[GGA-PBEsol] Mg2ScIn in P4/mmm (remark: without LO-TO splitting): top zone-centre optical mode = 264 cm-1
[GGA-PBEsol] Zr3ScCd4 in I4mm, cell parameters taken from Zr3ScAu4 (remark: without LO-TO splitting): top zone-centre optical mode = 245 cm-1
[MACE-MPA-0 (machine-learned potential)] SbAuNiSn in P3m1 (remark: without LO-TO splitting): top zone-centre optical mode = 191 cm-1
[SevenNet-l3i5 (machine-learned potential)] LaAu2Zn3 in P6/mmm (remark: without LO-TO splitting): top zone-centre optical mode = 168 cm-1
[r²SCAN] GeSi8C in R3m, on the lattice of SnSi8C (remark: without LO-TO splitting): top zone-centre optical mode = 701 cm-1
[MEAM (force field)] B20 PtAl (remark: without LO-TO splitting): top zone-centre optical mode = 428 cm-1
[PET-MAD-S 1.6 (machine-learned potential)] NiAuPb2 in P-3m1 (remark: without LO-TO splitting): top zone-centre optical mode = 193 cm-1
[HSE] HfAu2Ga in P4/mmm (remark: without LO-TO splitting): top zone-centre optical mode = 144 cm-1
[MACE-MPA-0 (machine-learned potential)] CdRh2In in Fm-3m (remark: without LO-TO splitting): top zone-centre optical mode = 165 cm-1
[SevenNet-l3i5 (machine-learned potential)] CaZrPd2 in P4/mmm (remark: without LO-TO splitting): top zone-centre optical mode = 187 cm-1
[HSE] CaRhNiSi2 in I-4m2, +2.4% uniaxial deformation along [110], cell otherwise fixed (remark: without LO-TO splitting): top zone-centre optical mode = 366 cm-1
[SevenNet-l3i5+D3(BJ) (machine-learned potential)] Mo2SSe2Te in Pm, ε_biax = +2% in the (001) plane, all other strains zero (remark: without LO-TO splitting): top zone-centre optical mode = 357 cm-1
[GAM] B11 TiCu, ε_biax = +2.4% in the (100) plane, all other strains zero (remark: without LO-TO splitting): top zone-centre optical mode = 294 cm-1
[PET-OMat-S (machine-learned potential)] Zr3As4 in I-43d (remark: without LO-TO splitting): top zone-centre optical mode = 199 cm-1
[PBEsol+D3(BJ)] iodine monochloride in Cmcm (remark: doubtful: it relaxed to a cell whose proportions differ from the given one's by over 8%; without LO-TO splitting): top zone-centre optical mode = 265 cm-1
[PET-OMAD-S (machine-learned potential)] copper indium sulfide in Pmn2_1 (remark: without LO-TO splitting): top zone-centre optical mode = 347 cm-1 [measured: CuInS2 (I-42d): highest zone-centre phonon = 328 cm⁻¹ (infrared spectroscopy)]
[r²SCAN] MnFeAl2 in P4/mmm, -1% biaxial strain in the (100) plane (remark: without LO-TO splitting): top zone-centre optical mode = 334 cm-1
[GGA-PBEsol] Ga3B2As5 in Imm2 (remark: without LO-TO splitting): top zone-centre optical mode = 605 cm-1
[GGA-PBEsol] KAgPtF6 in P312 (remark: without LO-TO splitting): top zone-centre optical mode = 565 cm-1
[GGA-PBEsol] FeZn in Pm-3m (remark: without LO-TO splitting): top zone-centre optical mode = 272 cm-1
[r²SCAN] delafossite copper gallium oxide in R-3m, +0.5% (10-10) biaxial strain (remark: without LO-TO splitting): top zone-centre optical mode = 716 cm-1 [measured: unstrained CuGaO2 (rhombohedral delafossite, R-3m): highest zone-centre phonon = 729 cm⁻¹ (Raman spectroscopy)]
[HSE] HfZrV2Si2 in I4mm (remark: without LO-TO splitting): top zone-centre optical mode = 387 cm-1
[GGA-PBEsol] Ag4TiSe4 in I-42m (remark: without LO-TO splitting): top zone-centre optical mode = 291 cm-1
[GGA-PBEsol] MgCd2HgTe4 in Pm (remark: without LO-TO splitting): top zone-centre optical mode = 249 cm-1